Calculated properties

Within GFN1-xTB (tight binding), 3C-SiC in F-43m (remark: without LO-TO splitting) is found to have a highest Γ-point phonon frequency of 687 1/cm. As measured, SiC (F-43m) has a highest zone-centre phonon of 797.5 cm⁻¹ (3C (zinc blende), 292 K, FTIR reflectance).
delafossite CuInO₂ in R-3m was studied in DFT (PBE) (remark: without LO-TO splitting), where its highest Γ-point phonon frequency equals 626 1/cm. Experimentally, it has a highest zone-centre phonon of 678 cm⁻¹ (3-layer polytype, powder, Raman).
β1-Cu3Al in Fm-3m (+0.8% biaxial strain in the (001) plane) was studied in PET-OMat-S (machine-learned potential) (remark: without LO-TO splitting), where its highest Γ-point phonon frequency equals 284 1/cm.
Within MACE-MPA-0 (machine-learned potential), NbPt in P63/mmc (remark: without LO-TO splitting) is found to have a highest Γ-point phonon frequency of 182 1/cm.
the Li-Ir-In compound LiIrIn₂ in Fm-3m was studied in PET-OMAD-S (machine-learned potential) (remark: without LO-TO splitting), where its highest Γ-point phonon frequency equals 319 1/cm.
Within r2SCAN meta-GGA, B2 YZn in Pm-3m (+3% uniaxial strain along [001]) (remark: without LO-TO splitting) is found to have a highest Γ-point phonon frequency of 145 1/cm.
Within r2SCAN meta-GGA, D022 TiAl₃ (uniaxial strain ∥ [001]: -0.8%) (remark: without LO-TO splitting) is found to have a highest Γ-point phonon frequency of 359 1/cm.
L12 Pt3Sn in Pm-3m was studied in DFT (PBEsol) (remark: without LO-TO splitting), where its highest Γ-point phonon frequency equals 176 1/cm.
Within PET-MAD-S 1.6 (machine-learned potential), MgGeN₂ in R-3m (remark: without LO-TO splitting) is found to have a highest Γ-point phonon frequency of 734 1/cm.
SiSe₂ in P4₁2₁2 was studied in DFT (PBEsol) (remark: without LO-TO splitting), where its highest Γ-point phonon frequency equals 460 1/cm. Experimentally, SiSe2 (bulk chain structure of edge-sharing tetrahedra, Ibam) has a highest zone-centre phonon of 515 cm⁻¹ (Raman).
Within DFT (PBEsol), rorisite (CaFCl) in P4/nmm (remark: without LO-TO splitting) is found to have a highest Γ-point phonon frequency of 339 1/cm.
Within MACE-MPA-0 (machine-learned potential), the Ti-Ru-Al compound TiRu₃Al₂ in P-3m1 (remark: without LO-TO splitting) is found to have a highest Γ-point phonon frequency of 314 1/cm.
ruthenium molybdenum nitride (RuMo₃N₄) in P-6m2 was studied in DFT (PBEsol) (remark: without LO-TO splitting), where its highest Γ-point phonon frequency equals 604 1/cm.
Within DFT (PBEsol), dolomite CaMgC2O6 in R-3 (at 3 GPa) (remark: without LO-TO splitting) is found to have a highest Γ-point phonon frequency of 1458 1/cm. Experiment gives CaMgC2O6 (R-3) at ambient pressure a highest zone-centre phonon of 1441 cm⁻¹ (295 K, Raman).
MnP-type NiSi in Pnma was studied in DFT (PBEsol) (remark: without LO-TO splitting), where its highest Γ-point phonon frequency equals 408 1/cm. As measured, NiSi (Pnma) has a highest zone-centre phonon of 398 cm⁻¹ (film, Raman scattering at room temperature).
Within MACE-MPA-0 (machine-learned potential), Hf₂CO in R-3m (remark: without LO-TO splitting) is found to have a highest Γ-point phonon frequency of 454 1/cm.